Pt$_{6}$GeSi$_{2}$ [P$\bar{6}$, hexagonal], -2% uniaxial strain along [0001] / DFT-r2SCAN / density of states N(E) averaged over approximately E$_{F}$ ± 0.2 eV 0.188 states/eV per atom / strain-induced change in total energy 1.877 meV per atom / applied uniaxial stress (σ > 0 for tension) -1.981 GPa
PdAu2In3 [R3m], at 2 GPa / RPBE / density of states N(E) averaged over approximately E$_{F}$ ± 0.2 eV 0.383 states/eV per atom
BiCoS$_{3}$ [P4mm, tetragonal], -2% uniaxial strain along [001] / DFT (LDA) / density of states N(E) averaged over approximately E$_{F}$ ± 0.2 eV 0.808 states/eV per atom / applied uniaxial stress (σ > 0 for tension) -0.661 GPa
MoVS$_{4}$ [P$\bar{6}$m2, hexagonal], +1.5% biaxial strain in the (0001) plane / DFT-PBEsol / density of states N(E) averaged over approximately E$_{F}$ ± 0.2 eV 0.351 states/eV per atom / spin polarization near E$_{F}$ -38.58 % / highest spin magnetic moment among all atomic sites 0.772 Bohr magnetons
Na6GeS [P-6m2], at 4 GPa / DFT-PBEsol / density of states N(E) averaged over approximately E$_{F}$ ± 0.2 eV 0.256 states/eV per atom
FeBiI [Pmn2$_{1}$, orthorhombic], -0.75% uniaxial strain along [001] / DFT-PBEsol / density of states N(E) averaged over approximately E$_{F}$ ± 0.2 eV 0.757 states/eV per atom / spin polarization near E$_{F}$ -48.75 % / highest spin magnetic moment among all atomic sites 1.823 Bohr magnetons
YAs [Fm$\bar{3}$m, cubic], on the lattice of YSb / DFT-PBE / density of states N(E) averaged over approximately E$_{F}$ ± 0.2 eV 0.086 states/eV per atom
KTiSe$_{2}$ [R3m, rhombohedral] / DFT-r2SCAN / density of states N(E) averaged over approximately E$_{F}$ ± 0.2 eV 0.319 states/eV per atom / average Fermi velocity 2.136 10⁵ m/s / spin polarization near E$_{F}$ 97.79 % / highest spin magnetic moment among all atomic sites 0.864 Bohr magnetons
ZrMoTe$_{4}$ [P$\bar{6}$m2, hexagonal], +4.5% biaxial strain in the (0001) plane / DFT (LDA) (remark: doubtful) / density of states N(E) averaged over approximately E$_{F}$ ± 0.2 eV 0.345 states/eV per atom
Ag$_{2}$MnSnS$_{4}$ [I$\bar{4}$2m, tetragonal] / DFT-PBEsol (remark: doubtful) / density of states N(E) averaged over approximately E$_{F}$ ± 0.2 eV 0.091 states/eV per atom / spin polarization near E$_{F}$ 21.69 %
Sn$_{4}$ZrGe$_{5}$ [R3m, rhombohedral] / DFT-r2SCAN / density of states N(E) averaged over approximately E$_{F}$ ± 0.2 eV 0.198 states/eV per atom
NaVO$_{2}$ [R$\bar{3}$m, rhombohedral] / DFT-PBEsol (remark: not the ground state) / density of states N(E) averaged over approximately E$_{F}$ ± 0.2 eV 0.762 states/eV per atom / average Fermi velocity 0.945 10⁵ m/s / spin polarization near E$_{F}$ 93.40 % / highest spin magnetic moment among all atomic sites 1.782 Bohr magnetons; vs experiment: NaVO2 (C2/m): ordered moment 0.98 μB (powder, for V)
α-Y, +1.5% uniaxial strain along [11-20] / BLYP / density of states N(E) averaged over approximately E$_{F}$ ± 0.2 eV 2.042 states/eV per atom / average Fermi velocity 2.508 10⁵ m/s / strain-induced change in total energy 1.245 meV per atom / applied uniaxial stress (σ > 0 for tension) 0.853 GPa
Ba$_{2}$MnTaO$_{6}$ [P4/mmm, tetragonal] / revPBE / density of states N(E) averaged over approximately E$_{F}$ ± 0.2 eV 0.074 states/eV per atom / spin polarization near E$_{F}$ 96.89 % / highest spin magnetic moment among all atomic sites 3.620 Bohr magnetons
B2 NiAl [Pm-3m], -1.5% biaxial strain in the (001) plane / DFT-PBE / density of states N(E) averaged over approximately E$_{F}$ ± 0.2 eV 0.415 states/eV per atom / average Fermi velocity 7.260 10⁵ m/s
HfMo$_{3}$N$_{4}$ [P$\bar{3}$m1, trigonal], -1.5% biaxial strain in the (0001) plane / DFT-r2SCAN / density of states N(E) averaged over approximately E$_{F}$ ± 0.2 eV 0.344 states/eV per atom / strain-induced change in total energy 8.841 meV per atom / avg. in-plane stress (+ = tension) -9.358 GPa
VMoS$_{2}$Se$_{2}$ [P$\bar{6}$m2, hexagonal] / DFT (LDA) / density of states N(E) averaged over approximately E$_{F}$ ± 0.2 eV 0.492 states/eV per atom / spin polarization near E$_{F}$ -2.99 % / highest spin magnetic moment among all atomic sites 0.295 Bohr magnetons
ordered CuSe$_{0.5}$Te$_{0.5}$ [P$\bar{6}$m2, hexagonal], +1.6% uniaxial strain along [0001], other dimensions held / DFT-PBEsol / density of states N(E) averaged over approximately E$_{F}$ ± 0.2 eV 0.554 states/eV per atom / average Fermi velocity 6.690 10⁵ m/s / strain-induced change in total energy 1.659 meV per atom / applied uniaxial stress (σ > 0 for tension) 1.850 GPa
hcp Mg [P6$_{3}$/mmc, hexagonal] / rev-vdW-DF2 / density of states N(E) averaged over approximately E$_{F}$ ± 0.2 eV 0.379 states/eV per atom / average Fermi velocity 9.965 10⁵ m/s / ħω_p (directional average) 7.755 eV / Drude ħω_p (ab-plane component) 7.535 eV / Drude plasma frequency for light polarized along c 8.177 eV / bulk resistivity × MFP, directional mean 9.440 10⁻¹⁶ Ω m²
Ba$_{2}$NbZrO$_{6}$ [P4/mmm, tetragonal] / DFT-PBEsol / density of states N(E) averaged over approximately E$_{F}$ ± 0.2 eV 0.217 states/eV per atom
GeGa$_{2}$Te$_{4}$, free-standing 2D crystal / DFT-PBEsol / density of states N(E) averaged over approximately E$_{F}$ ± 0.2 eV 0.211 states/eV per atom
TiTaNbC$_{3}$ [P3m1, trigonal] / DFT (LDA) / density of states N(E) averaged over approximately E$_{F}$ ± 0.2 eV 0.319 states/eV per atom
ZrWS$_{4}$ [P$\bar{6}$m2, hexagonal], -1% biaxial strain in the (0001) plane / PBE+D3(BJ) (remark: doubtful: the average over energy may be far from the value at the Fermi level itself, and can even change the other way) / density of states N(E) averaged over approximately E$_{F}$ ± 0.2 eV 0.182 states/eV per atom
NbZr2O6 [I4/mmm] / DFT-PBE / density of states N(E) averaged over approximately E$_{F}$ ± 0.2 eV 0.548 states/eV per atom